First-principles data

| Compound | Space group | Case | Theory | Remark | Result | measured |
|---|---|---|---|---|---|---|
| orthorhombic ZnMgCd₆S₆Se₂ | Fmm2 | under biaxial strain of +1.2% in the (010) plane | AK13 | - | harmonic average of the effective mass of holes over crystal directions 0.674 m0 | - |
| Ga4AlAsSb4 | Imm2 | - | PET-OMat-S (machine-learned potential) | - | G_H 29.89 GPa; modulus of elasticity (Hill average) 74.03 GPa; Poisson's ratio from the Hill-averaged bulk and shear moduli 0.238; calculated Vickers hardness (empirical relation) 4.514 GPa; polycrystalline longitudinal elastic wave velocity v_l 4.169 km s⁻¹; speed of sound (shear waves, polycrystal) 2.444 km s⁻¹ | - |
| theta-alumina | C2/m | sheared by +2.25% between the [100] and [010] axes | mBJ | - | harmonic average of the effective mass of holes over crystal directions 4.103 m0 | - |
| tetragonal NbIr intermetallic | P4/mmm | under biaxial strain of -2.4% in the (100) plane | DFT (r2SCAN) | - | unit cell dimension c 3.782 Å; mass density 15.33 g/cc; mean nearest-neighbour distance 2.768 Å; smallest first-neighbour distance of niobium 2.768 Å; distance from niobium to the furthest atom in its first coordination sphere 2.925 Å; strain along the (100) plane normal 2.251 % | unstrained NbIr (L1_0, P4/mmm): density 15.2 g/cm³; unstrained NbIr (P4/mmm): a = 2.848, c = 3.859 Å (diffraction) |
| Ru3AgCu2 | P3m1 | - | MACE-MPA-0 (machine-learned potential) | without LO-TO splitting | highest optical phonon frequency at Γ 234 cm⁻¹ | - |
| monoclinic ScHf₂VC₄ (scandium hafnium vanadium carbide) | P2/m | (010) biaxial strain, ε_∥ = -4.5%, ε_⊥ = 0 | DFT (PBEsol) | - | density of states within about 0.2 eV of the Fermi energy 0.184 states/eV per atom; elastic strain energy 96.32 meV atom⁻¹; average in-plane normal stress (+ tensile, − compressive) -33.55 GPa | - |
| trigonal V₃WTi₂C₆ (vanadium tungsten titanium carbide) | P-3m1 | - | DFT (PBEsol) | - | density of states within about 0.4 eV of the Fermi energy 0.436 states/eV per atom; G_H 211.9 GPa; modulus of elasticity (Hill average) 519.3 GPa; C11 587.8 GPa; C12 164.1 GPa; C13 194.5 GPa | - |
| monoclinic Mg₃Si₂GeP₆ | C2 | - | hybrid DFT (HSE06) | doubtful | harmonic average of the effective mass of holes over crystal directions 0.715 m0 | - |
| monoclinic NiAgRu₆ intermetallic | P2/m | - | DFT (r2SCAN) | without LO-TO splitting | highest optical phonon frequency at Γ 243 cm⁻¹ | - |
| triclinic Cr₄Al₁₁ intermetallic | P-1 | - | rSCAN | - | density of states within about 0.4 eV of the Fermi energy 0.367 states/eV per atom; degree of spin polarisation around E_F -51.58 %; highest spin moment of any atom 2.219 μB | - |
| cubic gallium selenide | F-43m | - | PET-OMat-S (machine-learned potential) | - | volume 29.6 Å³/atom | GaSe (P63/mmc): volume 24.24 Å³/atom (diffraction) |
| orthorhombic ScPd₂Sb (scandium palladium antimonide) | Immm | - | DFT (r2SCAN) | - | density of states within about 0.4 eV of the Fermi energy 0.240 states/eV per atom; E − E(Fm-3m) -13.26 meV atom⁻¹ | - |
| rhombohedral ordered Sc₀.₂₅Al₀.₇₅N | R3m | under biaxial strain of -1.5% in the (11-20) plane | hybrid DFT (HSE06) | - | computed bandgap energy 4.18 eV | - |
| tetragonal SrMg₂AgSi (strontium magnesium silver silicide) | I4mm | - | DFT (r2SCAN) | - | density of states within about 0.2 eV of the Fermi energy 0.389 states/eV per atom | - |
| monoclinic C₂H₆Hg₂O₆S₂ | C2/c | - | r2SCAN+D3(BJ) | - | unit-cell parameter a 14.54 Å; unit-cell parameter b 8.460 Å; unit cell dimension c 8.827 Å; mass density 4.422 g/cc; mean nearest-neighbour distance 1.384 Å; angle β between the conventional lattice vectors a and c 125.1 ° | - |
| hexagonal VNi₃ intermetallic | P6₃/mmc | - | DFT-LDA | - | density of states within about 0.2 eV of the Fermi energy 0.845 states/eV per atom; G_H 112.5 GPa; modulus of elasticity (Hill average) 295.4 GPa; C11 454.5 GPa; C12 186.4 GPa; C13 155.8 GPa | - |